C40 TaSi₂ (P6₄22), biaxial ε∥ = +1.5%, (0001) plane by CHGNet 0.3.0 (machine-learned potential) -> mean atomic volume 14.9 A^3/atom; vs experimental value: unstrained TaSi2 (P6422): volume = 14.47 Å³/atom (diffraction)
vacancy-ordered double perovskite Cs₂TiI₆ by N12 -> enthalpy of formation -1.09 eV per atom
Ta₂Co₂AlSb (I4̄2d) by vdW-DF2 -> mean atomic volume 17.8 A^3/atom
Y₂Re₂CSi₂ (C2/m) by PET-OMat-S (machine-learned potential) -> mean atomic volume 17.2 A^3/atom
Co₆Al (R3̄), pressure: 3 GPa by PBEsol+DMFT -> calculated Eg 0.00 eV
Al3P2As (C2/m), C2/m order by rVV10 (remark: doubtful: it includes the strain energy of another functional's geometry) -> energy relative to the Immm ordering -0.924 meV/atom
NiCu₅ (R32) by r2SCAN meta-GGA -> enthalpy of formation 0.03 eV per atom
A15 V3Ge (Pm-3n), +1% uniaxial strain along [110] by r2SCAN meta-GGA -> calculated density 7.032 g/cm³, average nearest-neighbor distance 2.431 Å, shortest Ge–neighbor distance in the first coordination shell 2.645 Å, d_max from Ge to its first coordination shell 2.654 Å, average lateral strain -0.392 %
Rb2NbBr2I4 (C2/m), +1% uniaxial strain along [100] by DFT (PBEsol) -> mean atomic volume 36.9 A^3/atom
γ-FeSi₂, biaxial ε∥ = +1%, (111) plane by MS-B86bl -> mean atomic volume 12.9 A^3/atom; vs experimental value: unstrained FeSi2 (P4/mmm): volume = 12.88 Å³/atom (diffraction)
La₉Ru₂Sn₃ (P3̄m1) by PET-OMat-S (machine-learned potential) -> bulk elastic modulus 38 GPa
NaSnBi (P63mc) by HSE06 hybrid DFT (remark: doubtful: it includes the strain energy of another functional's geometry) -> enthalpy of formation -0.19 eV per atom